Simulation summary

Experiment gives SrGa2O4 (P21/c) a volume of 14.42 Å³/atom (diffraction).
Task: estimate the r2SCAN meta-GGA result for SrGa2O4 (Pnma).
Answer: volume per atom 11 Å^3/atom

Q: What does r2SCAN meta-GGA give for Sc4Co2GaGe (P4/mmm)?
A: The formation enthalpy is -0.6 eV atom⁻¹.

Q: What does r2SCAN meta-GGA give for PdAuRe2N4 (P-3m1)?
A: The net magnetic moment μ is 0.0 Bohr magnetons per atom.

Q: What does r2SCAN+rVV10 give for the (100) surface of SiAs2Te4 (P42/m)?
A: The surface energy σ is 0.1 J m⁻².

Task: estimate the r2SCAN meta-GGA result for Nb2Co12P7 (P-6).
Answer: elongation of the Wulff shape 1.01, flatness of the Wulff construction 1, average surface energy γ_avg of the Wulff particle 2.03 J m⁻², formation energy of a 5 nm nanoparticle -0.414 eV atom⁻¹ and sphericity of the Wulff shape 0.95

Q: What does r2SCAN meta-GGA give for W2Be3Si (P6_3/mmc)?
A: The volume per atom is 11 Å^3/atom.

Task: estimate the r2SCAN meta-GGA result for Ti2Mo4CoAl (R-3m).
Answer: G 78 GPa and Young's modulus (Y) 205 GPa

Task: estimate the r2SCAN meta-GGA result for Si4O7S2 (C2).
Answer: volume per atom 16 Å^3/atom

Q: What does r2SCAN meta-GGA give for Zr4Ni2In5(100) (P2/m) (no spin)?
A: The WF is 4.4 eV.

Task: estimate the HSE06 hybrid DFT result for Ca2ErTaO6 (Pc).
Answer: formation enthalpy -3.3 eV atom⁻¹

Task: estimate the HSE06 hybrid DFT result for Tl2HfO3 (Cmc21).
Answer: theoretical Eg^dir 3.27 eV and theoretical band gap with SOC 2.73 eV

Q: What does r2SCAN+U with independent particles and HSE06's gap give for Ca12Ti11H2O33 (P1) (gap: HSE06, wavelength: 589, thickness: 500)?
A: The polarization-dependent absorption edge shift is 0.21 eV, the α at λ = 589 nm is 0.00 per μm, the maximum theoretical power conversion efficiency (PCE) of a solar absorber layer 500 nm thick is 0.3 %, the independent-particle electronic dielectric constant is 4.67 and the Abbe number is 18.6.

Task: estimate the r2SCAN meta-GGA result for BaPbAl4O2(BO3)4 (P-1).
Answer: volume per atom 13 Å^3/atom

Q: What does r2SCAN meta-GGA give for MgIr3Ge2 (Pnma)?
A: The formation enthalpy is -0.3 eV atom⁻¹.

Q: What does r2SCAN meta-GGA give for Ti4Nb2SnB10S2 (P-6m2)?
A: The volume per atom is 12 Å^3/atom.

Task: estimate the r2SCAN meta-GGA result for KTl3Zn2B4O10 (P1).
Answer: theoretical VBM–CBM gap 3.2 eV

Q: What does r2SCAN+rVV10 give for Cs2Cd3S4 (Ibam)?
A: The volume per atom is 29 Å^3/atom.

Task: estimate the the study of adsorption in HSE06 (starting from r2SCAN's structures) result for AgScHfSe4(010) (Pm).
Answer: ΔE_ads(CO) at the HSE06 level -0.52 eV

Q: What does r2SCAN meta-GGA give for Zr2NiP2 (P6_3/mmc)?
A: The formation enthalpy is -1.4 eV atom⁻¹.

Task: estimate the HSE06 hybrid DFT result for MgAlAsTe (Pca2_1).
Answer: theoretical VBM–CBM gap 2.8 eV

Q: What does r2SCAN meta-GGA give for Ni2GeP (Pbca)?
A: The net magnetic moment μ is 0.0 Bohr magnetons per atom.

Task: estimate the HSE06 hybrid DFT result for CuIn(CO3)2 (R-3).
Answer: formation enthalpy -1.3 eV atom⁻¹

In the lab, Ni3V2O8 (Cmce) shows a bulk modulus of 139 GPa (orthorhombic kagome staircase, 300 K, high-pressure synchrotron powder XRD).
Task: estimate the r2SCAN+U result for Ni3V2O8 (Cmce).
Answer: incompressibility 142 GPa

Q: What does r2SCAN+rVV10 give for InGaS3(11-26) (R3m) (remark: perhaps lowered by a distortion)?
A: The surface energy σ is 0.6 J m⁻².